PET-OMAD-S (machine-learned potential) run on Bi2O2Te in #69 finished: elastic constant C44 = 27.21 GPa, highest zone-centre vibration of the computed cell = 421.0 cm⁻¹, Poisson's ratio (Hill average) = 0.302, longitudinal speed of sound in a polycrystal = 3.609 km/s, transverse speed of sound in a polycrystal = 1.922 km/s, elastic Debye temperature = 236.2 K
DFT-LDA run on Hg5S3Te2 in #119 finished: elastic constant C44 = 19.40 GPa, Poisson's ratio (Hill average) = 0.383, longitudinal speed of sound in a polycrystal = 3.075 km/s, transverse speed of sound in a polycrystal = 1.340 km/s, elastic Debye temperature = 148.1 K
PET-OMat-S (machine-learned potential) run on AuZn2AlTe4 in I-42m finished: elastic constant C44 = 26.44 GPa, Poisson's ratio (Hill average) = 0.310, longitudinal speed of sound in a polycrystal = 3.437 km/s, transverse speed of sound in a polycrystal = 1.802 km/s, elastic Debye temperature = 192.7 K
PET-MAD-S 1.6 (machine-learned potential) run on Zn5HgS5Se in #156 finished: elastic constant C44 = 23.78 GPa, Poisson's ratio (Hill average) = 0.319, longitudinal speed of sound in a polycrystal = 4.585 km/s, transverse speed of sound in a polycrystal = 2.365 km/s, elastic Debye temperature = 285.4 K
MACE-MPA-0 (machine-learned potential) run on V2ZrHf3N6 in #187 finished: elastic constant C44 = 104.2 GPa, Poisson's ratio (Hill average) = 0.267, longitudinal speed of sound in a polycrystal = 6.237 km/s, transverse speed of sound in a polycrystal = 3.515 km/s, elastic Debye temperature = 527.1 K
PET-OMat-S (machine-learned potential) run on Mo4NbTa in #164 finished: elastic constant C44 = 99.32 GPa, Poisson's ratio (Hill average) = 0.335, longitudinal speed of sound in a polycrystal = 5.564 km/s, transverse speed of sound in a polycrystal = 2.769 km/s, elastic Debye temperature = 363.2 K
DFT (PBEsol) run on ScIrCoIn in F-43m finished: elastic constant C44 = 98.07 GPa, Poisson's ratio (Hill average) = 0.310, longitudinal speed of sound in a polycrystal = 4.953 km/s, transverse speed of sound in a polycrystal = 2.600 km/s, elastic Debye temperature = 347.8 K
MACE-MPA-0 (machine-learned potential) run on WTiP2 in #164 finished: elastic constant C44 = 225.0 GPa, Poisson's ratio (Hill average) = 0.271, longitudinal speed of sound in a polycrystal = 7.223 km/s, transverse speed of sound in a polycrystal = 4.048 km/s, elastic Debye temperature = 550.9 K
PET-OMAD-S (machine-learned potential) run on trigonal BaSi2 in #164, pressurized to 2 GPa finished: elastic constant C44 = 56.04 GPa, Poisson's ratio (Hill average) = 0.249, longitudinal speed of sound in a polycrystal = 4.941 km/s, transverse speed of sound in a polycrystal = 2.855 km/s, elastic Debye temperature = 328.6 K; vs observed: BaSi2 (Pnma) at ambient pressure: longitudinal speed of sound = 4.1 km/s (measured sound velocity), Debye temperature = 260 K
Stillinger-Weber (force field) run on Cd5S4Se in I-4 finished: elastic constant C44 = 44.16 GPa, Poisson's ratio (Hill average) = 0.229, longitudinal speed of sound in a polycrystal = 4.714 km/s, transverse speed of sound in a polycrystal = 2.793 km/s, elastic Debye temperature = 313.4 K
PET-MAD-S 1.6 (machine-learned potential) run on Zn2RuNb in #123 finished: elastic constant C44 = 77.16 GPa, Poisson's ratio (Hill average) = 0.371
PET-OMat-S (machine-learned potential) run on AuGeBi in P3m1 (remark: doubtful: it relaxed to a cell whose proportions differ from the given one's by over 8%) finished: elastic constant C44 = 6.36 GPa, Poisson's ratio (Hill average) = 0.426, longitudinal speed of sound in a polycrystal = 2.249 km/s, transverse speed of sound in a polycrystal = 0.809 km/s, elastic Debye temperature = 94.40 K